Formula, Symmetry, Case, Theory, Remark, Result, experiment
Pd1 Ru1 Si4(11-20), R-3m, film thickness 4.0 Å, GGA-PBE, -, WF 4.67 eV, -
ordered ZnS₀.₇₅Se₀.₂₅(11-20), P3m1, film thickness 9.6 Å, PET-OMat-S+D3(BJ) (machine-learned potential), -, surface energy σ 0.58 J/m2, -
Ag1 Au1 Sn2(10-10), P-3m1, film thickness 3.7 Å, GGA-PBE, doubtful: it includes the strain energy of another functional's geometry, surface energy σ 0.55 J/m2, -
NbW3Te8, Pm, "V substituting for Nb, 1 in 4", PBE+D3(BJ), -, unit-cell parameter a 6.346 Å; lattice parameter b 3.499 Å; lattice constant c 13.27 Å; average bond length at the dopant site (8 nearest neighbors) 2.753 Å; change in average atomic volume -0.560 %, -
Cd3HgSe4, Pc, -, HSE, -, calculated band gap 1.09 eV, -
Li, Fm-3m, -, r2SCAN+rVV10, -, "electronic density of states near the Fermi level (within about 0.4 eV) 0.476 states/eV per atom; free-carrier plasma energy averaged over all directions 6.901 eV; product of resistivity and electron mean free path, averaged over directions 9.579 10⁻¹⁶ Ω m²", Li (Im-3m): plasma energy 6.4 eV (Drude fit to optical data)
ordered GeTe₀.₅Se₀.₅, Pmc2₁, "sheet, 1L", rev-vdW-DF2, -, cleavage energy 0.43 J/m2, -
C2 Mo1 Si1, P6₃mc, -, GGA-PBEsol, -, unit-cell parameter a 3.092 Å; lattice constant c 11.10 Å; crystal density 5.348 g cm⁻³; average nearest-neighbor distance ⟨d_NN⟩ 1.926 Å; shortest nearest-neighbor distance 1.875 Å, -
CdZn2O3, P63mc, "neutral O vacancy (next to 3 Cd and 1 Zn), 48-atom cell, from the pure elements", GGA-PBE, doubtful: it includes the strain energy of another functional's geometry, E_f 1.58 eV, -
ordered Ga₀.₅Al₀.₅P₀.₅As₀.₅, R3m, "neutral As vacancy, 28-atom host supercell, chemical potentials taken from the elemental phases", revTPSS, doubtful: it includes the strain energy of another functional's geometry, E_f 3.57 eV, -
zinc-blende AlAs, F-43m, "(110) surface, 18.2 Å film", r²SCAN, doubtful: it includes the strain energy of another functional's geometry, surface energy σ 0.86 J/m2, -
ordered In₀.₅Ga₀.₅S₀.₅Se₀.₅, R3m, "sheet, 3-layer", PBE+D3(BJ), doubtful, CBM depth below vacuum 5.35 eV, -